Compound	Space group	Functional	V/N [Å³/atom]	observed
Rb6ZnS4	P63mc	r2SCAN+rVV10	31.7	-
K$_{2}$MgBi$_{6}$	No. 164	r2SCAN meta-GGA	33.8	-
indium(I) iodide	No. 63	GGA-PBEsol	34.6	volume = 37.20 Å³/atom (diffraction)
Al3BC3	P63cm	r2SCAN meta-GGA	11.4	-
Ca2Mg2Cd7	Ibam	GGA-PBEsol	23.2	-
Ca$_{3}$CCl	No. 221	r2SCAN meta-GGA	26.1	-
Mg$_{2}$CdAsN	No. 123	r2SCAN meta-GGA	16.2	-
BaCu2S2	Pnma	r2SCAN meta-GGA	19.2	volume = 19.67 Å³/atom (diffraction)
zircon-type samarium vanadate	-	r2SCAN meta-GGA	14.1	volume = 13.89 Å³/atom (diffraction)
Cs2BeF4	Pnma	r2SCAN meta-GGA	19.1	-
Y2Ti2Si2H	I4/mmm	r2SCAN+rVV10	17.5	-
YCl	R-3m	r2SCAN+rVV10	27.6	-